Lu3ScS3O4 (space group #38) by PBEsol => formation energy -2.88 eV/atom
RbNaS (space group #216) by LDA => volume 29.7 Å³/atom; vs observed: RbNaS (P4/nmm): volume = 27.78 Å³/atom (diffraction)
Y2FeZnO6 (space group R-3), on the lattice of La2FeZnO6 by mBEEF => calculated band gap 0.00 eV
TiMnTe4 (space group #164) by rVV10 => volume 27.3 Å³/atom
Ti3C2 (space group #164) by HSE06 => volume 11.9 Å³/atom
KScTe2 (space group P63/mmc) by LDA => hole mass (harmonic mean over directions) 0.281 m_e, shear modulus (Hill average) 21.54 GPa, Young's modulus (Hill average) 54.09 GPa, elastic constant C11 64.56 GPa, elastic constant C12 23.88 GPa
ordered CaSe0.8Te0.2 (space group #87), (001)-plane biaxial strain: -1% by r2SCAN => lowest optical phonon at the zone centre (negative if imaginary) 78.46 cm⁻¹, mean electronic relative permittivity 5.300, long-wavelength refractive index (mean over directions) 2.302, birefringence (extraordinary less ordinary index) -0.007
Al5N2P2Sb (space group #160), +1.5% [11-20] uniaxial strain by LDA (remark: doubtful) => density of states within about 0.2 eV of the Fermi level 0.200 states/eV per atom
LaZnPO (space group #166), -4.5% [11-20] uniaxial strain by MACE-MPA-0 (machine-learned potential) => volume 18.3 Å³/atom
AlPO2S2 (space group #1) by HSE06+BSE => binding energy of the lowest direct exciton 1.391 eV, refractive index at 589 nm with excitons 1.976
ordered Ba0.5Ca0.5WO4 (space group #82) by r2SCAN => volume 15.0 Å³/atom
VSTe (space group #166) by r2SCAN+D3(BJ) (remark: without LO-TO splitting) => highest zone-center phonon frequency 334 cm-1
MgCd2S2Te (space group #156), under biaxial strain of +4.5% in the (0001) plane, other dimensions fixed by DSH => calculated band gap 1.57 eV
2H-silicon carbide (space group #186), (11-20)-plane biaxial strain: +0.8% by PBEsol => energy relative to the unstrained cell 2.262 meV/atom, mean in-plane stress, positive in tension 4.334 GPa
ScCoIr2B2 (space group #66), (010)-plane biaxial strain: +1% by HSE06 (remark: doubtful: the differences between the cells may be largely numerical noise or rounding) => density of states within about 0.4 eV of the Fermi level 0.242 states/eV per atom
LaScIn (space group #129) by r2SCAN => lattice constant a 4.835 Å, lattice constant c 7.736 Å, density 5.484 g/cm³, mean distance to the nearest neighbour 3.098 Å